evGW0@PBEsol run on Pb5S2SeTe2 (space group No. 107), P = 2 GPa finished: calculated bandgap energy = 0.55 eV
PBEsol+DMFT run on RuHfSi (space group No. 189) finished: calculated bandgap energy = 0.00 eV
HSE06+D3(BJ) run on alpha-tetrathiafulvalene (C6H4S4), P = 2 GPa finished: calculated bandgap energy = 1.96 eV
HSE06 run on Ti2TaMoC3 (space group P1) finished: calculated bandgap energy = 0.00 eV
LDA run on SrIn2SnO6 (space group R-3), +0.5% biaxial strain in the (0001) plane finished: calculated bandgap energy = 2.23 eV
HSE06 run on RuZrWN2 (space group R3m) finished: calculated bandgap energy = 0.00 eV
MN12-SX run on Al2H2FBr3 (space group No. 156) finished: calculated bandgap energy = 2.62 eV
PBEsol run on In3GaAs4 (space group Amm2) finished: calculated bandgap energy = 0.00 eV; vs observed: In3GaAs4 (alloy, F-43m): band gap = 0.57 eV (13 K, photoluminescence)